Computed values

* ordered Hf0.5Ti0.5SiO4 (I-4m2, No. 119), on the lattice of HfSnSi2O8: PBEsol mean nearest-neighbour distance 1.722 Å, average of the 8 shortest interatomic distances from the Ti site 2.154 Å
* HfMoV2O8 (P2, No. 3): PBE mean atomic volume 12 Å^3/atom
* CdZn3S2Se2 (P3m1), -1.2% uniaxial strain along [1-100]: r2SCAN0 calculated band gap 2.7 eV
* ordered Sn0.25Si0.75O2 (C2, No. 5): rigid-ion Morse (force field) compression modulus 10 GPa
* Ge4Si3C (Cm, No. 8): PBEsol calculated band gap 0.0 eV
* HfZr2Ta3N6 (Pmm2, No. 25), -0.5% biaxial strain in the (010) plane: PBE distance from tantalum to the furthest atom in its first coordination sphere 2.269 Å, out-of-plane strain normal to (010) 0.205 %
* NaFe2S4 (P2/m): PBE E_f -0.5 eV/atom
* zirconium silicon telluride (P4/nmm, No. 129): optB88-vdW E_f -0.8 eV/atom
* Ga3AsSb2 (P3m1, No. 156): PW91 (remark: doubtful: it includes the strain energy of another functional's geometry) E_f -0.2 eV/atom
* ordered CdSe0.5Te0.5 (R3m, No. 160): PBE unit cell dimension a 4.533 Å, c lattice constant 22.20 Å, density 5.440 g/cm^3, mean nearest-neighbour distance 2.730 Å, shortest Cd–neighbor distance in the first coordination shell 2.679 Å, distance from cadmium to the furthest atom in its first coordination sphere 2.862 Å
* KLiBi2O6 (R3): SevenNet-0+D3(BJ) (machine-learned potential) mean atomic volume 14 Å^3/atom
* Al3Se2S, 2D sheet: r2SCAN VBM depth below vacuum 6.1 eV
* rhodochrosite (manganous carbonate) (R-3c, No. 167): PET-OMat-S (machine-learned potential) mean atomic volume 11 Å^3/atom; vs expt.: volume = 10.32 Å³/atom (diffraction)
* Ru3Ge (Pm-3m, No. 221): r2SCAN D(E) averaged from about 0.2 eV below to about 0.2 eV above EF 1.679 states/eV per atom, ⟨vF⟩ 2.621 10⁵ m/s
* NbTi5O12 (C2/m, No. 12), -2.4% biaxial strain in the (001) plane: PBEsol (remark: doubtful: the average over energy may be far from the value at the Fermi level itself, and can even change the other way) D(E) averaged from about 0.4 eV below to about 0.4 eV above EF 0.275 states/eV per atom
* GaAsP2Se6 (P2_1, No. 4), +2% biaxial strain in the (100) plane, other dimensions held: PBE0@PBE calculated minimum direct band gap 1.796 eV
* CuAu-ordered Ga2SbAs (P-4m2), +0.8% biaxial strain in the (100) plane: optB88-vdW (remark: without LO-TO splitting) highest optical phonon frequency at Γ 233 cm-1
* MgCuZn2O4 (Pm, No. 6): MACE-MPA-0 (machine-learned potential) (remark: without LO-TO splitting) highest optical phonon frequency at Γ 508 cm-1
* GeTiO3 (Amm2, No. 38): GW (G0W0@PBE) calculated minimum direct band gap 4.204 eV
* Mg2AsBr (R3m, No. 160), at 2 GPa: vdW-DF-cx mean atomic volume 27 Å^3/atom
* Hg3S2Te (C2, No. 5), +2.4% biaxial strain in the (100) plane: PBE+D3 mean atomic volume 28 Å^3/atom
* ordered Zn0.5Cd0.5S0.5Se0.5 (Pm, No. 6), -2% uniaxial strain along [010]: r2SCAN distance from cadmium to the furthest atom in its first coordination sphere 2.635 Å, average Poisson strain 0.623 %
* ordered Li0.8Na0.2F (I4/mmm, No. 139), +1.12% shear strain between [001] and [100]: PBEsol strain energy Es 0.157 meV atom⁻¹, tangential stress 0.500 GPa
* boron nitride (P-6m2, No. 187), at 1.5 GPa: rev-vdW-DF2 unit cell dimension a 2.507 Å, c lattice constant 6.262 Å, density 2.418 g/cm^3, mean nearest-neighbour distance 1.448 Å, shortest B–neighbor distance in the first coordination shell 1.448 Å, distance from boron to the furthest atom in its first coordination sphere 1.448 Å; vs expt.: BN (zincblende, F-43m) at ambient pressure: density = 3.45 g/cm³ (298 K); BN (α-BN, graphite type, P-6m2) at ambient pressure: a = 2.504, c = 6.674 Å
* W4Ni2B (Fd-3m, No. 227): PBE mean atomic volume 13 Å^3/atom
* CoNiSi2 (Pmm2), +4.5% shear strain between [001] and [010]: PBEsol magnetization M 0.1 μ_B/atom
* Hf2CrN3 (C2/c, No. 15): r2SCAN D(E) averaged from about 0.4 eV below to about 0.4 eV above EF 0.370 states/eV per atom, spin polarisation near the Fermi level 31.39 %, max. atomic spin moment ms 2.970 μ_B
* AuAg2 (I4/mmm, No. 139): EAM (force field) mean atomic volume 17 Å^3/atom
* FeAlN2O8 (C2, No. 5): PBE magnetization M 0.4 μ_B/atom
* ordered Cd0.5Hg0.5S (R3m, No. 160): HSE06 calculated band gap 1.2 eV
* GaAl2As3 (P-3m1, No. 164): vdW-DF2 D(E) averaged from about 0.4 eV below to about 0.4 eV above EF 0.558 states/eV per atom
* AgC6 (P6/mmm, No. 191): r2SCAN+rVV10 E_f 0.3 eV/atom